Formula & Symmetry & System & Method & Remark & Result & experimental value \\
\hline
MoW$_{2}$O$_{9}$ & No. 65 & (001)-plane biaxial strain: -0.8% & DFT-PBEsol & doubtful: the gap is so narrow that the bands may be inverted & m$_{e}$* 0.22 m_0 & - \\
Mn2FeNi & P2/m & +0.8% biaxial strain in the (001) plane & DFT-r2SCAN & - & near-Fermi-level density of states (DOS, window half-width ≈ 0.2 eV) 0.787 states/eV per atom; ⟨v$_{F}$⟩ 3.231 10⁵ m/s; spin polarization near the Fermi level -58.54 %; largest local spin magnetic moment μ$_{spin}$ 3.682 μB & - \\
ordered Mg$_{0.5}$Zn$_{0.5}$O & No. 156 & (0001)-plane biaxial strain: -1.5% & DFT-PBE & - & directional harmonic mean hole mass ⟨1/m$_{h}$*⟩⁻¹ 1.024 m_0 & - \\
hexagonal InNi$_{2}$ & No. 194 & under an applied pressure of 8 GPa & PET-OMAD-S (machine-learned potential) & - & mean atomic volume 12.8 Å³/atom & InNi2 (P63/mmc) at ambient pressure: volume 12.97 Å³/atom (diffraction) \\